Calculated properties

At the r2SCAN level, P$_2$Se$_5$ (space group Fdd2) shows a volume per atom of 30.4 A^3/atom. Experiment gives P2Se5 (P21/c) a volume of 26.97 Å³/atom (295 K, diffraction).
According to PBEsol, ThB6 (space group Pm-3m) has a volume per atom of 9.7 A^3/atom. When it is measured, the volume is 9.94 Å³/atom (diffraction).
According to PET-OMat-S (machine-learned potential), monoclinic WO$_3$ (space group P2$_1$/c) (+1.5% biaxial strain in the (001) plane) (remark: doubtful) has a volume per atom of 14.7 A^3/atom. In experiments on unstrained WO3 (P21/c), the volume is 13.22 Å³/atom (diffraction).
At the PET-MAD-S 1.6 (machine-learned potential) level, the titanium iridium silicide TiIrSi$_2$ (space group P2$_1$/m) (+2% biaxial strain in the (001) plane) shows a volume per atom of 14.4 A^3/atom.